LaBiAl2O6 in I-42m by PBE => theoretical band gap 2.61 eV
ordered Ga0.5Al0.5As in Cm, P1 ordered phase by PBEsol (remark: doubtful: it includes the strain energy of another functional's geometry) => E_form -0.36 eV/atom
Mn3RhN in Pm-3m by PET-OMat-S (machine-learned potential) => incompressibility 147 GPa
ordered LiTa0.5Nb0.5O3 in R-3 by SCAN (remark: doubtful: it includes the strain energy of another functional's geometry) => E_form -2.91 eV/atom
ordered Ga0.5Al0.5P0.5As0.5 in Pmm2, biaxial ε∥ = +1%, (001) plane by PBEsol => lattice parameter along the a axis 3.976 Å, b-axis length 3.977 Å, unit-cell parameter c 16.49 Å, mass density 3.870 g/cm³, mean NN distance 2.407 Å, shortest P–neighbor distance in the first coordination shell 2.387 Å
wurtzite cadmium sulphide in P63mc, under uniaxial strain of -0.8% in the [11-20] direction by SevenNet-l3i5 (machine-learned potential) => average volume per atom 26.2 Å3/atom [experiment: unstrained CdS (P63mc): volume 25.12 Å³/atom (diffraction)]
NiAs-type PtSn by PBEsol => average volume per atom 20.0 Å3/atom [experiment: volume 19.78 Å³/atom (diffraction)]
CoZnTe2 in R3m, -1.5% uniaxial strain along [1-100] by PBEsol => lattice parameter along the a axis 4.099 Å, unit-cell parameter c 20.32 Å, mass density 6.325 g/cm³, mean NN distance 2.497 Å, shortest Te–neighbor distance in the first coordination shell 2.466 Å, d_max from Te to its first coordination shell 2.628 Å